Hf<sub>2</sub>CS MAX phase by DFT-r2SCAN => volume per atom 14.8 Å3/atom
NaYCo<sub>4</sub>O<sub>8</sub> in F-43m, -1% biaxial strain in the (001) plane by PET-OMat-S (machine-learned potential) => volume per atom 10.7 Å3/atom
ordered K<sub>0.5</sub>Li<sub>0.5</sub>Sn<sub>2</sub>Cl<sub>5</sub> in I422, at 4.5 GPa by SevenNet-l3i5 (machine-learned potential) => volume per atom 23.3 Å3/atom
half-Heusler TiNiPb by EAM (force field) => volume per atom 22.1 Å3/atom
Fe<sub>5</sub>Sn in Cmmm by DFT-PBEsol => volume per atom 12.4 Å3/atom
Lu<sub>3</sub>O in P6<sub>3</sub>/mcm by DFT-PBEsol => volume per atom 20.7 Å3/atom
ScHfN in P-6m2, at 10 GPa by OFR2 => volume per atom 14.3 Å3/atom
LaSb in P4/mmm by SCAN+rVV10 => volume per atom 29.8 Å3/atom [experimental value: LaSb (Fm-3m): volume 34.35 Å³/atom (diffraction)]
Sn4Ga2S in C2/m by DFT-r2SCAN => volume per atom 23.9 Å3/atom
cubic CoO in Fm-3m, +0.8% biaxial strain in the (110) plane by DFT-PBEsol (remark: not the ground state) => volume per atom 9.0 Å3/atom [experimental value: unstrained CoO (Fm-3m): volume 9.65 Å³/atom (diffraction)]
Ru<sub>5</sub>Au in P4/mmm by MS0 => volume per atom 14.0 Å3/atom
SnVPt<sub>2</sub>Se<sub>8</sub> in P2/m by rVV10 => volume per atom 23.1 Å3/atom
BrI in Cmcm by r2SCAN+D3(BJ) => volume per atom 37.3 Å3/atom
Au<sub>4</sub>B in R-3m, -1.6% biaxial strain in the (0001) plane by PET-OMat-S (machine-learned potential) => volume per atom 16.5 Å3/atom
C14H10Br2 in P21/c, at 1 GPa by rVV10 => volume per atom 10.4 Å3/atom [experimental value: C14H10Br2 (P21/c) at ambient pressure: volume 11.83 Å³/atom (293 K, diffraction)]
CaCu in P6<sub>3</sub>/mmc by DFT-PBEsol => volume per atom 25.7 Å3/atom
Cs<sub>3</sub>BiAs<sub>6</sub>Se<sub>12</sub> in P-3 by DFT-r2SCAN => volume per atom 33.9 Å3/atom
YbPd2Pt in P4/mmm, +1.6% biaxial strain in the (001) plane by DFT-PBEsol => volume per atom 16.0 Å3/atom
Rb₂UF₆ in #189 by SevenNet-0 (machine-learned potential) => volume per atom 17.5 Å3/atom [experimental value: Rb2UF6 (Cmcm): volume 17.70 Å³/atom (diffraction)]
Sc<sub>8</sub>AsP<sub>5</sub>Te<sub>2</sub> in Immm by HSEsol => volume per atom 19.9 Å3/atom
YGa<sub>3</sub> in Pm-3m by DFT-r2SCAN => volume per atom 19.1 Å3/atom
Co<sub>3</sub>Pd<sub>2</sub>Fe<sub>3</sub> in P3m1 by MACE-MPA-0 (machine-learned potential) => volume per atom 12.7 Å3/atom
ordered Cd<sub>0.5</sub>Zn<sub>0.5</sub>Se<sub>0.5</sub>Te<sub>0.5</sub> in R3m by PBE0 => volume per atom 28.9 Å3/atom
ordered Mg<sub>0.25</sub>Hg<sub>0.75</sub>S<sub>0.625</sub>Se<sub>0.375</sub> in P3m1, +1.2% biaxial strain in the (11-20) plane by DFT-r2SCAN => volume per atom 26.8 Å3/atom
SrBi<sub>2</sub>O<sub>6</sub> in P-31m, at 5 GPa by DFT-HSE06 => volume per atom 15.1 Å3/atom [experimental value: SrBi2O6 (P-31m) at ambient pressure: volume 15.77 Å³/atom (diffraction)]
Ba<sub>2</sub>PtNiSb<sub>2</sub> in P-6m2 by GAM => volume per atom 30.9 Å3/atom
W<sub>3</sub>Mo<sub>4</sub> in Fmm2 by DFT-PBEsol => volume per atom 15.5 Å3/atom
V<sub>8</sub>Cd in I4/mmm by DFT-r2SCAN => volume per atom 14.1 Å3/atom
PdPt<sub>6</sub> in C2/m by EAM (force field) => volume per atom 15.0 Å3/atom
FeIr<sub>2</sub> in C2/m, spins parallel by DFT-PBEsol => volume per atom 13.1 Å3/atom
W<sub>2</sub>Ru<sub>7</sub>Pt in P3m1 by DFT-HSE06 => volume per atom 13.9 Å3/atom
PbSi<sub>5</sub> in Fmm2, -1% uniaxial strain along [100] by SevenNet-0 (machine-learned potential) => volume per atom 25.4 Å3/atom